[LDA] Co₂B (dicobalt boride) [I4/mcm]: spin polarisation in the vicinity of the Fermi level = -46.09 %, largest atomic spin magnetic moment = 0.713 Bohr magnetons; vs lab value: ordered moment = 0.81 μB (single crystal, for Co, magnetometry)
[LDA] Cr3SnO8 [C2/m], +0.75% biaxial strain in the (001) plane (remark: doubtful: the average over energy may be far from the value at the Fermi level itself, and can even change the other way): spin polarisation in the vicinity of the Fermi level = 87.22 %
[GGA-PBE] Ni₅IrFe₂ [I4/mmm], under 8 GPa pressure: spin polarisation in the vicinity of the Fermi level = -35.51 %, largest atomic spin magnetic moment = 2.886 Bohr magnetons
[GGA-PBEsol] Sr2WMoO6 [Fm-3m] (remark: doubtful): spin polarisation in the vicinity of the Fermi level = 7.72 %, G_Hill = 81.20 GPa, Young's modulus E in the Hill approximation = 214.6 GPa, elastic stiffness coefficient c11 = 383.1 GPa, elastic stiffness coefficient c12 = 109.2 GPa, elastic stiffness coefficient c44 = 56.42 GPa
[GGA-PBE] CoPd2Au2Cu [Pm]: spin polarisation in the vicinity of the Fermi level = -58.37 %, largest atomic spin magnetic moment = 1.967 Bohr magnetons
[GGA-PBEsol] RuNi₇ [Fm3̄m]: spin polarisation in the vicinity of the Fermi level = -44.51 %, G_Hill = 107.7 GPa, Young's modulus E in the Hill approximation = 280.5 GPa, elastic stiffness coefficient c11 = 324.8 GPa, elastic stiffness coefficient c12 = 192.3 GPa, elastic stiffness coefficient c44 = 149.2 GPa
[GGA-PBEsol] Al₄CoRhMo₂ [R3̄m], under 12 GPa pressure (remark: doubtful): spin polarisation in the vicinity of the Fermi level = -51.79 %
[GGA-PBEsol] CaCu5-type LaNi5 [P6/mmm]: spin polarisation in the vicinity of the Fermi level = -21.31 %, largest atomic spin magnetic moment = 0.306 Bohr magnetons
[GGA-PBEsol] MoNbO₅ [Amm2] (remark: doubtful): spin polarisation in the vicinity of the Fermi level = 14.29 %
[GGA-PBEsol] HfZr2CrF12 [R-3m], +3.6% biaxial strain in the (0001) plane, other dimensions held (remark: doubtful): spin polarisation in the vicinity of the Fermi level = 29.24 %
[GGA-PBEsol] VHfTe₄, free-standing 2D crystal: spin polarisation in the vicinity of the Fermi level = 53.71 %, largest atomic spin magnetic moment = 1.403 Bohr magnetons
[GGA-PBEsol] Ti₂VHfO₈ [Cmm2], +1% (100) biaxial strain, out-of-plane dimension fixed (remark: doubtful): spin polarisation in the vicinity of the Fermi level = 93.39 %, ΔE vs. the undeformed cell = 2.959 meV/atom
[GGA-PBEsol] TiSi₂C₂Sn [P3m1] (remark: doubtful): spin polarisation in the vicinity of the Fermi level = 35.71 %
[GGA-PBE] AlPrO₂S [P4/mmm]: spin polarisation in the vicinity of the Fermi level = 99.67 %, largest atomic spin magnetic moment = 1.913 Bohr magnetons
[AM05] LaCo5 [P6/mmm], on the lattice of LaPt5: spin polarisation in the vicinity of the Fermi level = -82.97 %, largest atomic spin magnetic moment = 1.723 Bohr magnetons
[PBE+D3(BJ)] WTi2ReS8 [P-6m2] (remark: doubtful): spin polarisation in the vicinity of the Fermi level = 12.37 %, largest atomic spin magnetic moment = 0.369 Bohr magnetons